First-principles data

GeNiSi [#62] by PET-OMat-S (machine-learned potential) => volume per atom 14.3 Å³ per atom
Sr2Pt4AgSb3 [P-4m2], -4.5% uniaxial strain along [001], other dimensions held by SCAN (remark: doubtful) => near-Fermi-level density of states (DOS, window half-width ≈ 0.2 eV) 0.333 states/eV per atom
NaSbF₆ [#225] by SevenNet-0 (machine-learned potential) => formation energy per atom -2.50 eV/atom; vs experimental value: formation enthalpy = -2060 kJ/mol (298 K)
Co2Ni2Cu3 [Imm2], at 8 GPa by DFT (PBEsol) => longest Ni bond length in the first coordination shell 2.473 Å, ΔV/V0 -3.535 %
C₁₆H₁₂Se₂ [#4] by HSE06+D3 => calculated Eg (direct) 3.243 eV, mh* (harmonic average over directions) 3.414 m_e
HfCuGa₂ [#63] by HSE12 => calculated band gap 0.00 eV
Ge₆SSe₄Te [#8], 4.5 GPa by hybrid DFT (HSE06) => calculated band gap 0.30 eV
InLuGe₂O₇ [#12] by WC (remark: doubtful: it includes the strain energy of another functional's geometry) => formation energy per atom -2.13 eV/atom
RbPtF6 [R-3m] by optPBE-vdW => calculated band gap 0.00 eV
HgMg₄Se₂Te₃ [#160], -0.8% axial strain in the [112̄0] direction by hybrid DFT (HSE06) => calculated band gap 1.52 eV
Eu4MgZn3Ge4 [Imm2] by DFT (PBEsol) => density 7.155 g/cm³, mean NN distance 2.725 Å, a 4.404 Å, cell length b 15.43 Å, unit cell dimension c 7.641 Å, average Eu-site bond length (12 nearest neighbors) 3.195 Å
Ir7Ni2 [P-31m] by hybrid DFT (HSE06) => volume per atom 13.3 Å³ per atom
Nb₆Pt₇ [#166] by PET-OMat-S (machine-learned potential) => formation energy per atom -0.47 eV/atom
La₄Ti₃O₁₂ [#148], biaxially strained by +1.6% in the (0001) plane, cell otherwise fixed by evGW@r2SCAN => calculated Eg (direct) 5.557 eV; vs experimental value: unstrained La4Ti3O12 (R-3): band gap = 3.95 eV (powder, diffuse reflectance onset)
AuCu₂Ag [#123] by DFT (r2SCAN) => second-order elastic constant C13 133.7 GPa, second-order elastic constant C33 152.9 GPa, second-order elastic constant C44 68.61 GPa, Poisson's ratio from the Hill-averaged bulk and shear moduli 0.378, longitudinal sound velocity vl (polycrystalline) 3.955 km s⁻¹, polycrystalline shear wave velocity 1.754 km s⁻¹
BaPtGe [#198], -2% (001) biaxial strain by DFT (r2SCAN) => near-Fermi-level density of states (DOS, window half-width ≈ 0.4 eV) 0.274 states/eV per atom, energy relative to the unstrained structure 6.147 meV atom⁻¹, mean in-plane stress σ∥ (positive = tensile) -1.773 GPa
Ti₂Cu₃ [#129] by DFT (PBEsol) => near-Fermi-level density of states (DOS, window half-width ≈ 0.2 eV) 0.484 states/eV per atom, spin polarization P close to the Fermi level -4.43 %, maximum site-projected spin moment 0.240 Bohr magnetons
ZnLi7 [Fm-3m] by DFT (PBEsol) => B0 18 GPa
V3Ag [Pm-3m] by DFT (r2SCAN) => volume per atom 14.3 Å³ per atom
ordered Ga₂S₀.₅Te₂.₅ [#12] by MACE-MPA-0 (machine-learned potential) => volume per atom 26.3 Å³ per atom
C₂HgN₂ [#122], +4.5% shear deformation between [110] and [001] by r2SCAN+D3(BJ) => mh* (harmonic average over directions) 2.277 m_e, energy relative to the unstrained structure 0.535 meV atom⁻¹, σ_shear 0.184 GPa
GaBN₂ [#156] by SCAN => formation energy per atom -0.49 eV/atom
CsHSb₂MoO₉ [#14] by r2SCAN+rVV10 (remark: doubtful: it includes the strain energy of another functional's geometry) => formation energy per atom -1.73 eV/atom
NiCu₆Ge [#187] by hybrid DFT (HSE06) => calculated band gap 0.00 eV